Computed values

At the r2SCAN+D4 level, sodium strontium aluminum hydride (NaSrAlH6) (F-43m, no. 216) shows a mean atomic volume of 11.1 A^3/atom.
At the r2SCAN level, lutetium manganese germanide (LuMn2Ge2) (Fmmm, no. 69) (remark: doubtful) shows a mean atomic volume of 17.5 A^3/atom.
At the PET-OMAD-S (machine-learned potential) level, hafnium tin oxide (HfSnO4) (I-4m2, no. 119) ((110)-plane biaxial strain: +1.6%) shows a mean atomic volume of 14.0 A^3/atom.
At the r2SCAN+SOC level, NbVMo intermetallic (P3m1, no. 156) shows a mean atomic volume of 15.6 A^3/atom.
According to r2SCAN, La6ZnGaIn4 (I4/mmm) has a mean atomic volume of 29.5 A^3/atom.
At the r2SCAN+rVV10 level, copper chromium selenide (CuCrSe2) (R3m, no. 160) shows a mean atomic volume of 18.8 A^3/atom. In the lab, it shows a volume of 18.89 Å³/atom (diffraction).
According to GFN1-xTB (tight binding), Ti2Mo2S5Se3 (P3m1, no. 156) (remark: doubtful: it relaxed to a cell whose proportions differ from the given one's by over 8%) has a mean atomic volume of 18.3 A^3/atom.
At the r2SCAN level, Ru2Al3 intermetallic (I4/mmm, no. 139) shows a mean atomic volume of 13.5 A^3/atom.
At the optB88-vdW level, PtCu2 intermetallic (C2/m, no. 12) shows a mean atomic volume of 13.3 A^3/atom.
At the PBEsol level, Ga4AlP5 (I-4) shows a mean atomic volume of 20.2 A^3/atom.
According to r2SCAN, CsCa4P2As (P4/mmm) has a mean atomic volume of 35.1 A^3/atom.
According to MACE-MPA-0+D3(BJ) (machine-learned potential), magnesium zinc telluride (Mg3ZnTe4) (Cm, no. 8) has a mean atomic volume of 32.1 A^3/atom.
At the TM level, Sc2AsTe (R-3m, no. 166) shows a mean atomic volume of 22.4 A^3/atom.
According to HSE06, CdCuOS (P4/nmm, no. 129) ((100)-plane biaxial strain: -0.75%) has a mean atomic volume of 17.7 A^3/atom.
At the TPSS level, CsCl-type FeSi shows a mean atomic volume of 10.2 A^3/atom.
At the r2SCAN level, antifluorite Mg2Si ((110)-plane biaxial strain: +1%) shows a mean atomic volume of 21.5 A^3/atom. Measurements on unstrained Mg2Si (Fm-3m) find a volume of 21.22 Å³/atom (diffraction).
At the HISS level, yttrium zinc antimonide (YZn6Sb) (P4/mmm, no. 123) shows a mean atomic volume of 19.3 A^3/atom.
According to PBEsol, Sr2Y2O5 (C2/m) has a mean atomic volume of 15.7 A^3/atom.
According to r2SCAN-L, AlBN2 (P-4m2) (at 2.5 GPa) has a mean atomic volume of 8.0 A^3/atom.
According to r2SCAN+rVV10, lithium barium titanium oxide (LiBa2TiO6) (Fm-3m, no. 225) (remark: doubtful) has a mean atomic volume of 13.1 A^3/atom.
At the vdW-DF-cx level, Sr2YAgSe4 (P2/m) shows a mean atomic volume of 26.8 A^3/atom.
According to r2SCAN, strontium hafnium vanadium oxide (SrHfV2O8) (C2/m, no. 12) has a mean atomic volume of 15.3 A^3/atom.
At the r2SCAN+SOC level, NaAcPb2Se4 (I4/mmm) shows a mean atomic volume of 29.7 A^3/atom.
According to optB88-vdW, copper indium zirconium selenide (CuInZrSe3) (P21/m, no. 11) has a mean atomic volume of 24.9 A^3/atom.